{"compound": "anti-CdI2-type Ti2O", "space_group": "P-3m1", "method": "PET-OMAD-S (machine-learned potential)", "volume [Å³ per atom]": 11.9}
{"compound": "ordered Hf₀.₂₅Ti₀.₇₅O₂", "space_group": "Cmmm", "system": "biaxially strained by -1.5% in the (010) plane", "method": "DFT (PBEsol)", "volume [Å³ per atom]": 10.6}
{"compound": "Ti3Nb3C4", "space_group": "P-3m1", "system": "at 2.5 GPa", "method": "DFT (PBEsol)", "volume [Å³ per atom]": 12.3}
{"compound": "GST", "space_group": "Cm", "system": "uniaxial strain ε = -2.4% along [010]", "method": "SevenNet-0 (machine-learned potential)", "volume [Å³ per atom]": 31.9}
{"compound": "Ga2Al2As3Bi", "space_group": "Pm", "system": "-1% uniaxial strain along [100]", "method": "RPBE", "volume [Å³ per atom]": 26.9}
{"compound": "ScIn3O6", "space_group": "R32", "system": "R32 order with 50% unlike pairs", "method": "SevenNet-l3i5+D3(BJ) (machine-learned potential)", "volume [Å³ per atom]": 12.7}
{"compound": "Co-åkermanite (Ca₂CoSi₂O₇)", "method": "PBE+U", "volume [Å³ per atom]": 13.2, "experiment": "volume 12.80 Å³/atom (diffraction)"}
{"compound": "Co3 Ga1 Nb2", "space_group": "P6₃/mmc", "method": "DFT (PBEsol)", "volume [Å³ per atom]": 12.9}